First-principles data

CaSnTe2 (P4/mmm), (114) surface by r²SCAN+rVV10 → surface energy per unit area 0.49 J/m²
tetragonal KSr₂Nb₃Os₈Sn₅ (P4/mmm, #123) by r²SCAN → crystallographic density Dx 10.25 g cm⁻³, energy relative to the most stable decomposition products 244 meV atom⁻¹, energy of cohesion 5.60 eV/atom, density of states at the Fermi level 0.24 per eV per atom
monoclinic hafnium(IV) oxide (P2₁/c, #14) by HSE → computed minimum direct band gap 5.79 eV; vs measured: smallest direct gap 5.61 eV (monoclinic, powder, 300 K, diffuse reflectance)
TlSi17Sb (P3m1) by r²SCAN → net spin moment 0.00 μ_B/atom
Ba6Ti3Te2O18 (Cm) by r²SCAN → net spin moment 0.00 μ_B/atom
rhombohedral Cd₂Sn₇Te₁₀ (cadmium tin telluride) (R3̄m, #166), (0001) facet by r²SCAN → electron work function 6.11 eV
orthorhombic BaPdS₂ (barium palladium sulfide) (Cmcm, #63) by r²SCAN → volume 25.9 Å^3/atom
tetragonal Mo₄MnSiB₂ (I4/mcm, #140) by r²SCAN → maximum magnetic moment on an individual atom 2.62 μB, spontaneous magnetization 0.00 T, magnitude of the spin polarization at the Fermi level 0.00 %, energy of the lowest non-ferromagnetic order relative to the ferromagnetic state -27 meV per magnetic atom
PbIBr (Pca21) by HSE06+D3 → volume 34.4 Å^3/atom
PmCd2F7 (P-1) by r²SCAN+rVV10 (remark: 4f moments left out) → net spin moment 0.00 μ_B/atom
tetragonal Cs-Ta-Nb-Bi compound CsTa₂₈Nb₁₆Bi₈ (P4/mmm, #123) by r²SCAN → weighted surface energy of the Wulff shape 0.33 J/m², Wulff area fraction of the main facet family 86 %, Wulff shape flatness 11.29, elongation of the equilibrium crystal shape 1, sphericity of the equilibrium crystal shape 0.41
CaMg6Cu6 (Immm) by r²SCAN → net spin moment 0.00 μ_B/atom
monoclinic Al₃F₁₁ (aluminum fluoride) (C2/c, #15) by r²SCAN → hole polaron level depth (ε_pol − E_VBM) 1.89 eV, hole self-trapping energy 0.87 eV
orthorhombic CoSbSe (Pbca, #61) by r²SCAN+rVV10 → crystallographic density Dx 7.95 g cm⁻³, energy relative to the most stable decomposition products 5 meV atom⁻¹, energy of cohesion 3.82 eV/atom; vs measured: CoSbSe (marcasite type, Pnnm): density 7.68 g/cm³ (298 K, X-ray density)
rhombohedral Y₃InSbAsTe₂ (R3m, #160) by r²SCAN → E_f -1.37 eV/atom
SrAcS2 (R-3m), (10-14) surface by r²SCAN → surface energy per unit area 0.56 J/m²
triclinic MnGa₃Nb₁₁WO₃₆ (P1, #1) by r²SCAN → Young's modulus E 140 GPa
HgCdHf2O6 (R3) by HSE → net spin moment 0.00 μ_B/atom
cubic Li₄MgZn₃N₄ (lithium magnesium zinc nitride) (P4̄3m, #215), (111) facet by r²SCAN (remark: may be polar) → surface energy per unit area 1.13 J/m²
monoclinic Ca₄WO₇ (calcium tungsten oxide) (P2₁, #4) by HSE → computed minimum direct band gap 4.51 eV, crystallographic density Dx 4.69 g cm⁻³, energy relative to the most stable decomposition products 53 meV atom⁻¹
monoclinic Pd₇Se₂ (palladium selenide) (P2₁/c, #14), (012) facet by r²SCAN → surface energy per unit area 0.95 J/m²
triclinic Zn₂₀Ge₂Si₁₈AsN₃₉ (P1, #1), neutral zinc vacancy, Zn-rich growth conditions by r²SCAN → defect formation enthalpy ΔHf 1.76 eV
orthorhombic BaAu₂GeSe₄ (I222, #23) by r²SCAN+rVV10 → modulus of rigidity 10 GPa, Young's modulus E 28 GPa
Y4AgGe2Si3 (R-3m), (20-25) surface by r²SCAN → electron work function 4.18 eV